Mn₁₀Ge₃Si₃ (space group P6̄2m) by r²SCAN -> bulk modulus B_0 130 GPa
Sn₆As₂Te₃Se (space group C2/m) by r2SCAN+rVV10 -> bulk modulus B_0 56 GPa
LT-TbTiGe by r²SCAN -> bulk modulus B_0 91 GPa
La₃AgAl₃Si₂ (space group P6̄2m) by r²SCAN -> bulk modulus B_0 73 GPa
La₃Co₂Ni₄ (space group C2/m) by r²SCAN -> bulk modulus B_0 87 GPa
Na₃GaP₂ (space group Ibam) by r²SCAN -> bulk modulus B_0 27 GPa
BaAg(SeO₄)₂ (space group P1̄) by r²SCAN -> bulk modulus B_0 47 GPa
Hf3Zn2Ga4 (space group C2/m) by r²SCAN -> bulk modulus B_0 127 GPa
Mg₂ZnMnO₄ (space group I4̄2m) by r2SCAN+U -> bulk modulus B_0 130 GPa
NiPdS₂ (space group P4̄m2) by r²SCAN -> bulk modulus B_0 112 GPa
PbIn2S4 (space group Pnma) by r²SCAN -> bulk modulus B_0 63 GPa
C14H10 (space group P21) by r2SCAN+rVV10 -> bulk modulus B_0 11 GPa
LiAlSi2O6 (space group C2/c) by r²SCAN -> bulk modulus B_0 147 GPa; vs observed: bulk modulus 147.7 GPa (single crystal, single-crystal X-ray P-V data to 3.19 GPa)
Ba₄TaP₄ (space group P4₂/nmc) by r2SCAN+rVV10 -> bulk modulus B_0 44 GPa
SrLa₄ON₄ (space group I4/m) by r²SCAN -> bulk modulus B_0 117 GPa
YTiFe₄ (space group F4̄3m) by r²SCAN -> bulk modulus B_0 119 GPa
HfNb₄Mo₅ (space group P4/mmm) by r²SCAN -> bulk modulus B_0 209 GPa
Ag₇SbTe₆ (space group R3) by r2SCAN+rVV10 -> bulk modulus B_0 41 GPa
Ca₂CuNSe (space group P4/mmm) by r²SCAN -> bulk modulus B_0 81 GPa
CrRh2Ir5 (space group I4/mmm) by r²SCAN -> bulk modulus B_0 318 GPa
Mg₃CuAg₄ (space group I4/mmm) by r²SCAN -> bulk modulus B_0 80 GPa
Sr₃IrZn₃ (space group C2/m) by r²SCAN -> bulk modulus B_0 36 GPa
Hf₂Pt₃Au (space group P4mm) by r²SCAN -> bulk modulus B_0 200 GPa
AlB2-type NbB₂ by r²SCAN -> bulk modulus B_0 297 GPa